Calculated properties

Ti2NiAg (P4/mmm, No. 123), keeping the Sc2NiAg lattice / PBEsol+SOC / total magnetic moment per atom 0.40 μ_B/atom
Hf3VC2Si2 (P3m1, No. 156) / HSE06 / total magnetic moment per atom 0.13 μ_B/atom
SrNiP (P-6m2, No. 187), keeping the SrPtP lattice / LDA (remark: doubtful) / total magnetic moment per atom 0.00 μ_B/atom
MnPd2In (Fm-3m, No. 225) / LDA / total magnetic moment per atom 1.01 μ_B/atom
VPt3 (Pm-3m, No. 221), +2% [111] uniaxial strain, lateral dimensions fixed / r2SCAN+SOC (remark: doubtful) / total magnetic moment per atom 0.34 μ_B/atom; vs observed: unstrained VPt3 (Pm-3m): saturation moment per atom 0.025 μB (4.2 K, high-field magnetization to 150 kOe)
CaNi4O8 (R-3m, No. 166), (0001) in-plane biaxial strain of +1% / optB86b-vdW+U / total magnetic moment per atom 0.15 μ_B/atom
ZnLa2VO6 (R-3, No. 148) / M06-SX / total magnetic moment per atom 0.10 μ_B/atom
MnPt2Ni2 (C2/m) / HSE06 / total magnetic moment per atom 1.38 μ_B/atom
HfRuCoZn (F-43m, No. 216), keeping the HfRuCoAl lattice / r²SCAN / total magnetic moment per atom 0.09 μ_B/atom
MnAu4 (I4/m, No. 87), keeping the TiAu4 lattice / WC / total magnetic moment per atom 0.83 μ_B/atom; vs observed: unstrained MnAu4 (I4/m): saturation moment per atom 0.83 μB (macroscopic magnetization)
Ta5Fe (P4/mmm, No. 123) / MS2 / total magnetic moment per atom 0.09 μ_B/atom
Cu2NiSiSe4 (Fmm2, No. 42) / HSE06 / total magnetic moment per atom 0.00 μ_B/atom
CaRuO4 (I4_1/a, No. 88), (001) in-plane biaxial strain of -1% / PBEsol+SOC / total magnetic moment per atom 0.00 μ_B/atom
BaMnAs (P4/nmm, No. 129), keeping the BaMnP lattice / LDA / total magnetic moment per atom 0.55 μ_B/atom
NiCo3 (Pm-3m), on the lattice of MoCo3 / OFR2 / total magnetic moment per atom 1.47 μ_B/atom
InTi3Ag2 (P4/mmm, No. 123) / HSE06 (remark: doubtful) / total magnetic moment per atom 0.62 μ_B/atom